Calculated properties

Crystal	Space group	Case	Functional	Remark	Electronic permittivity	lab value
weissbergite (TlSbS2)	P-1, #2	-	LDA	-	14.2	electronic permittivity = 10.732 (300 K, refractive index dispersion)
Ba2TbNbO6	I4/m	-	revPBE	-	4.80	-
chalcopyrite ZnSnP2	-	-	r2SCANh	-	9.73	electronic permittivity = 8.08 (chalcopyrite, 300 K)
orthorhombic perovskite NdScO3	-	-	PBE+D3	-	4.90	-
CaF2	Fm-3m, #225	-	RPBE	-	2.21	electronic permittivity = 2.06 (fluorite, at optical frequencies)
Sr2CuO2Br2	I4/mmm, #139	-	PBEsol+U	on the crystal relaxed again in that, with a U of 7 eV on Cu	5.35	-
rutile SnO2	P42/mnm	-	revPBE	-	4.93	electronic permittivity = 4 (rutile)
spinel MnFe2O4	Fd-3m	-	HSE06	-	5.31	-
spinel CdCr2O4	-	-	HSEsol	-	4.51	electronic permittivity = 4.6 (cubic spinel, single crystal, infrared reflectivity fit)
KTA (KTiO(AsO4))	-	at the r2SCAN+rVV10 geometry	r2SCAN	-	3.53	-
Ca2ZnSi2O7	P-421m, #113	-	r2SCAN0	-	2.68	-
Bi4O3(BO3)2	P21/c	-	PBE+D3	-	5.52	-
rocksalt SrS	-	at the r2SCAN+rVV10 geometry	HSE06	on the structure from r²SCAN+rVV10	4.21	electronic permittivity = 4.36 (rock-salt)
rocksalt AgCl	-	-	revPBE+D3	-	5.04	electronic permittivity = 3.97
scheelite-type NaIO4	I41/a, #88	-	revPBE	-	2.79	-
LiF	Fm-3m	-	B3LYP	-	1.96	electronic permittivity = 1.9 (table mostly at 300 K)
Y3Ga5O12	Ia-3d, #230	-	BLYP	-	4.13	electronic permittivity = 3.72 (garnet)
Ba3MgNb2O9	P-3m1, #164	-	revPBE+D3	-	4.83	-
Ba3MgTa2O9	P-3m1	-	PBE+D3	-	4.58	-
β-CdP2	P43212	on the r2SCAN structure	r2SCAN with independent particles and HSE06's gap	-	8.45	CdP2 (tetragonal): electronic permittivity = 8.1 (single crystal, in the basal plane, 300 K, infrared reflectivity oscillator fit)
lawrencite (FeCl2)	-	cell and atomic positions from r²SCAN+U+rVV10	HSE06	on the structure from r²SCAN+U+rVV10	3.34	-
alpha-GeS	-	-	revPBE	it relaxed far from the starting structure	4.73	electronic permittivity = 14.8 (along c)
sphalerite ZnSe	-	-	HSEsol	-	6.15	electronic permittivity = 6.2
ferroelectric LiNbO3	R3c	-	r2SCAN	-	4.88	electronic permittivity = 4.5 (single crystal, at 1060 nm, square of refractive index at 1.06 um)